DFT results

| Compound | Symmetry | Case | Functional | Remark | Result | experiment |
|---|---|---|---|---|---|---|
| Mn$_2$B | Fddd, no. 70 | (100)-plane biaxial strain: +1.5% | r²SCAN | - | average DOS within approximately ±0.4 eV of the Fermi level 0.987 states/eV per atom; energy relative to the unstrained structure 8.224 meV atom⁻¹; avg. in-plane stress (+ = tension) 9.975 GPa | - |
| Ta$_5$S$_8$ | C2/m, no. 12 | (100)-plane biaxial strain: +0.8% | r2SCAN+D3(BJ) | - | average DOS within approximately ±0.4 eV of the Fermi level 0.330 states/eV per atom; energy relative to the unstrained structure 1.805 meV atom⁻¹; avg. in-plane stress (+ = tension) 2.078 GPa | - |
| InNiF$_6$ | R$\bar{3}$, no. 148 | spins antiparallel between neighbouring (0001) planes | GGA-PBEsol | - | average DOS within approximately ±0.4 eV of the Fermi level 0.363 states/eV per atom; largest local spin magnetic moment μ$_{spin}$ 0.789 μ_B; relative energy E$_{rel}$ (FM-initialized state taken as zero) 40.70 meV per Ni atom | - |
| MnCoC$_2$ | Amm2, no. 38 | at 6 gigapascals | r²SCAN | - | average DOS within approximately ±0.4 eV of the Fermi level 0.431 states/eV per atom; modulus of rigidity (Hill average) 80.66 GPa; E$_{Hill}$ 221.2 GPa; Poisson's ratio (Voigt–Reuss–Hill average) 0.372; speed of sound (longitudinal, polycrystalline) 7.786 km s⁻¹; polycrystalline transverse sound velocity 3.520 km s⁻¹ | - |
| Ni$_8$In | I4/mmm, no. 139 | without spin polarization | r²SCAN | - | average DOS within approximately ±0.4 eV of the Fermi level 1.871 states/eV per atom; relative energy E$_{rel}$ (FM-initialized state taken as zero) 50.04 meV per Ni atom | - |
| Sr$_3$W$_2$N$_6$ | I4/mmm, no. 139 | - | TASK | - | average DOS within approximately ±0.4 eV of the Fermi level 0.075 states/eV per atom | - |
| HfFe$_6$Ge$_6$ | P6/mmm, no. 191 | - | GGA-PBEsol | - | average DOS within approximately ±0.4 eV of the Fermi level 0.980 states/eV per atom; spin polarisation in the vicinity of the Fermi level -39.92 %; largest local spin magnetic moment μ$_{spin}$ 1.333 μ_B | ordered moment = 1.9 μB (for Fe, at a low temperature, by neutron diffraction, on a powder) |
| AlTeS | P2$_1$/c, no. 14 | - | GGA-PBEsol | doubtful | average DOS within approximately ±0.4 eV of the Fermi level 0.212 states/eV per atom | - |
| MgTaPtAu | P4mm | - | vdW-DF3-opt2 | - | average DOS within approximately ±0.4 eV of the Fermi level 0.582 states/eV per atom | - |
| Ir3RuO8 | Immm | +2% uniaxial strain along [100] | GGA-PBEsol | - | average DOS within approximately ±0.4 eV of the Fermi level 0.467 states/eV per atom; energy relative to the unstrained structure 6.618 meV atom⁻¹; applied uniaxial stress (σ > 0 for tension) 10.26 GPa | - |
| AuCu3-type UIn$_3$ | - | - | PBEsol+SOC | - | average DOS within approximately ±0.4 eV of the Fermi level 1.434 states/eV per atom; largest local spin magnetic moment μ$_{spin}$ 2.158 μ_B; maximum absolute m$_{orb}$ over all atomic sites 2.465 μ_B | ordered moment = 1 μB (AuCu3 type, for U, neutron diffraction or Mössbauer) |
| lacunar spinel V$_4$GaS$_8$ | F$\bar{4}$3m, no. 216 | (001)-plane biaxial strain: +1.5% | r²SCAN | - | average DOS within approximately ±0.4 eV of the Fermi level 0.663 states/eV per atom; energy relative to the unstrained structure 3.416 meV atom⁻¹; avg. in-plane stress (+ = tension) 2.110 GPa | - |